* ordered Mg₀.₅Cd₀.₅O (110) (#123), 4.6 Å film: GGA-PBE mean nearest-neighbour (NN) spacing 2.162 Å, z_max − z_min of the slab's atomic positions 2.481 Å, closest atom–atom distance 2.039 Å
* Ru (Fm-3m): GGA-PBEsol bulk modulus K 344 GPa; vs measured: Ru (P63/mmc): bulk modulus 320.8 GPa (298 K, isothermal)
* Si₂CGe (11-20) (#156), 5.2 Å film: PW91 mean density of states in a window of roughly ±0.2 eV centred on EF 0.479 states/eV per atom
* ordered W₀.₅Mo₀.₅Si₂ (010) (#65), 3.9 Å film: GGA-PBEsol mean density of states in a window of roughly ±0.2 eV centred on EF 1.180 states/eV per atom
* Rb₂SbCl₆ (#225): GGA-PBE calculated energy band gap 0.00 eV
* CoLiAs (100) (#129), 9.4 Å film: WC vacuum work function 4.24 eV
* PdAg₂O₂ (#71): GGA-PBE volume per atom 14.2 Å3/atom; vs measured: volume 13.56 Å³/atom (diffraction)
* PtTiSe₃Te, isolated sheet: WC (remark: doubtful: it includes the strain energy of another functional's geometry) formation energy from the elements -0.61 eV atom⁻¹
* Ge2Sb2Te5 (Cm): GGA-PBE (remark: doubtful: it includes the strain energy of another functional's geometry) formation energy from the elements -0.05 eV atom⁻¹; vs measured: Ge2Sb2Te5 (layered tetradymite-like, P-3m1): formation enthalpy -96.16 kJ/mol (298 K, silver-saturated, extrapolated from 455-505 K, EMF of galvanic cells)
* fcc Ti, neutral titanium self-interstitial (Tiᵢ), 27-atom cell: revPBE mean density of states in a window of roughly ±0.4 eV centred on EF 1.569 states/eV per atom
* Al₂Cu₃, film, in (001) orientation,, about 10 Å thick ({103} on the underlying tetragonal axes), with Co for the outermost Al: PW91 spin polarization near EF -50.45 %, maximum local spin moment 1.189 μ_B
* NbTiC₂ (#123): MACE-MPA-0 (machine-learned potential) polycrystalline shear modulus in the Voigt-Reuss-Hill approximation 196.8 GPa, Young's modulus (Voigt–Reuss–Hill average) 483.1 GPa, alloy formation enthalpy from the Fm-3m parent compounds TiC and NbC -25.94 meV atom⁻¹, ν (Hill average) 0.227, polycrystalline longitudinal sound velocity 9.383 km s⁻¹, polycrystalline transverse sound velocity 5.575 km s⁻¹